First-principles data

Crystal & Space group & Case & Method & Remark & Result & experimental value \\
\hline
cubic Ca2 Hg3 Tl3 & Im-3m, No. 229 & - & DFT (r2SCAN) & - & magnetic moment 0.0 μB per atom & - \\
Rb2Be4SiAs2 & P2/m & - & r2SCAN+rVV10 & - & magnetic moment 0.0 μB per atom & - \\
tetragonal Al1 Te2 Tl1 & I4/mcm, No. 140 & - & hybrid DFT (HSE06) & - & V/N 32 Å3/atom & - \\
YAgTe2 & Fd-3m & - & r2SCAN+rVV10 & - & magnetic moment 0.0 μB per atom & - \\
K3Ba2CaBi3 & Imm2 & - & vdW-DF-cx & - & ρ 4.36 g/cm^3; signed distance to the hull of all other phases (positive above) 120 meV per atom & - \\
rock-salt KCl & Fm-3m & - & r2SCAN0 & - & V/N 31 Å3/atom & volume = 31.15 Å³/atom (diffraction) \\
hexagonal Ag1 Pb1 Sr1 & P6_3/mmc, No. 194 & - & DFT (r2SCAN) & - & ρ 7.75 g/cm^3; cohesive energy E_c 2.94 eV atom⁻¹; density of states at the Fermi level 0.53 per eV per atom & - \\
Tl2Hf2O5 & C2/m & - & hybrid DFT (HSE06) & - & theoretical energy band gap 3.1 eV & - \\
monoclinic Cl8 Fe1 Se1 & Cm, No. 8 & - & r2SCAN+rVV10 & - & maximum atomic magnetic moment μ_max 3.20 μB; volume magnetization μ_0M 0.00 T; lowest energy among non-FM spin configurations, referenced to FM -2 meV per magnetic atom & - \\
tetragonal Ca1 Cu4 O4 Sr1 & I-4m2, No. 119 & no spin & DFT (r2SCAN) & - & bulk modulus B_0 86 GPa & - \\
trigonal AgCl (silver(I) chloride) & P3m1, No. 156 & - & hybrid DFT (HSE06) & - & theoretical energy band gap 0.9 eV & AgCl (Fm-3m): band gap = 3.2 eV (298 K) \\
cubic Cd1 Cl6 Cs2 Hg1 & Fm-3m, No. 225 & - & r2SCAN+rVV10 & - & ρ 4.54 g/cm^3; cohesive energy E_c 2.83 eV atom⁻¹ & - \\
tetragonal LaCoPO (lanthanum cobalt phosphide oxide) & P4/nmm, No. 129 & - & DFT (r2SCAN) & the magnetic order is undecided & magnetic moment 0.1 μB per atom & saturation moment per atom = 0.07375 μB (layered RMXO-type oxide, powder, dc magnetization) \\
Ta3Ir15B2 & Cm & - & DFT (PBE) & - & magnetic moment 0.0 μB per atom & - \\
triclinic Te2O5 (tellurium pentoxide) & P-1, No. 2 & - & r2SCAN+D4 & - & ρ 5.92 g/cm^3 & Te2O5 (P21): density = 5.69 g/cm³ \\
cubic F6 Rb3 Y1 & Fm-3m, No. 225 & - & hybrid DFT (HSE06) & - & theoretical energy band gap 7.9 eV & - \\
AcAlCl6 & R3 & - & r2SCAN+rVV10 & - & V/N 26 Å3/atom & - \\
cubic Cd1 Pd4 Zr3 & Im-3m, No. 229 & - & DFT (r2SCAN) & - & bulk modulus B_0 144 GPa & - \\
monoclinic Ra1 Se2 Sn1 & Cm, No. 8 & - & vdW-DF-cx & - & enthalpy of formation -1.2 eV atom⁻¹ & - \\
cubic Mg1 Si1 Zn1 & F-43m, No. 216 & - & hybrid DFT (HSE06) & - & V/N 19 Å3/atom & - \\
tetragonal As1 Li1 Mn1 & P4/nmm, No. 129 & - & hybrid DFT (HSE06) & - & theoretical energy band gap 1.5 eV & - \\
monoclinic Cu1 F4 Pd1 & Cc, No. 9 & - & r2SCANh & - & maximum atomic magnetic moment μ_max 1.39 μB; volume magnetization μ_0M 0.00 T; lowest energy among non-FM spin configurations, referenced to FM -35 meV per magnetic atom & - \\
orthorhombic Fe1 Mn2 Na3 Sb3 & Cmme, No. 67 & - & DFT (r2SCAN) & - & enthalpy of formation -0.4 eV atom⁻¹ & - \\
trigonal Ba1 O6 Pa2 & P-3m1, No. 164 & - & DFT (r2SCAN) & - & static relative permittivity 21 & - \\